Calculated properties

stishovite (silicon dioxide) by HSE06@PBE => calculated band gap 7.52 eV [measured: optical gap 8.75 eV (single crystal, 290 K, optical absorption threshold)]
lithium tantalate in P4/mbm by GW (G0W0@PBE) => calculated band gap 3.61 eV [measured: LiTaO3 (R3c): band gap 4.5 eV (UV absorption edge)]
BSb in P63/mmc, at 3 GPa by WC => calculated band gap 0.00 eV
ordered InP0.4As0.2Sb0.4 in Cm by HSEsol => calculated band gap 0.33 eV
Pt2Co3W5 in P4/mmm, +4.5% shear strain between [001] and [100] by rSCAN => calculated band gap 0.00 eV
ordered PbTe0.5S0.5 in Fmmm by PBEsol => calculated band gap 0.00 eV
WZrC in P3m1 by rev-vdW-DF2 => calculated band gap 0.00 eV
RuBiO3 in R3c, -3% biaxial strain in the (0001) plane by r2SCAN => calculated band gap 0.00 eV
MoTa5N6 in Pmm2 by r2SCAN => calculated band gap 0.00 eV
ordered Ti0.8Zr0.2S0.4Se1.6 in P-3m1, at 6 GPa by PBE+D3(BJ) => calculated band gap 0.00 eV
Sn2PtS6 in P-3m1 by HSE03 => calculated band gap 1.12 eV
Ni2AuSbO4 in P2/m by PBEsol => calculated band gap 0.00 eV
ordered Cd0.5Zn0.5Se in P3m1, +0.5% uniaxial strain along [0001] by PBE0@PBE => calculated band gap 2.31 eV [measured: unstrained Cd0.5Zn0.5Se (alloy, F-43m): band gap 2.1 eV (experimental value quoted from Adachi's 2009 compilation)]
ordered Mg0.5Hg0.5S in P-4m2, -3.6% biaxial strain in the (001) plane by GW (G0W0@PBE) => calculated band gap 1.96 eV
Cd3S2Se in P3m1, -3% biaxial strain in the (0001) plane by GW (G0W0@PBE) => calculated band gap 1.17 eV
Zn2Na2O3 in P2_1/c, -3.6% biaxial strain in the (100) plane, other dimensions held by HSE06@PBE => calculated band gap 3.00 eV
FeCo in Cmme by PBEsol => calculated band gap 0.00 eV [measured: FeCo (phase not stated): band gap 0 eV (metallic, no gap)]
HLuO2 in Pa-3 by LAK => calculated band gap 5.35 eV
W2NbTa2C5 in C2/m by LDA => calculated band gap 0.00 eV
ordered LiTa0.5Nb0.5Se3 in R3 by HSE06@PBE => calculated band gap 1.44 eV
Y3Pt4 in R-3 by PBEsol => calculated band gap 0.00 eV
TaNa3Se4 in I-43m by LDA => calculated band gap 1.47 eV
NbSrO2Se in P4/mmm, at 10 GPa by revTPSS => calculated band gap 0.00 eV
Ni2SiO4 in Fd-3m, spins ferromagnetic by RPBE => calculated band gap 1.13 eV
Al2In2N3As in Cm, -1.2% uniaxial strain along [010] by LAK => calculated band gap 0.00 eV
ordered Al0.5In0.5GaO3 in R3 by PBE => calculated band gap 2.75 eV
wurtzite boron nitride, +2% uniaxial strain along [0001] by PBE0@PBE => calculated band gap 7.20 eV [measured: unstrained BN (hexagonal, P63/mmc): band gap 6.5 eV (approximate value)]
Al3Ga2YN6 in P3m1, +3% biaxial strain in the (11-20) plane, other dimensions held by PBEsol => calculated band gap 1.74 eV
InSc2AlN4 in P-4m2 by GW (G0W0@PBE) => calculated band gap 2.71 eV
NbVS4 in Cmmm by PBE => calculated band gap 0.00 eV
siderite (ferrous carbonate) by r2SCAN+rVV10 (remark: not the ground state) => calculated band gap 0.00 eV
MgGeO2 in P4mm, on the lattice of MgSnO2 by LDA (VWN) => calculated band gap 1.53 eV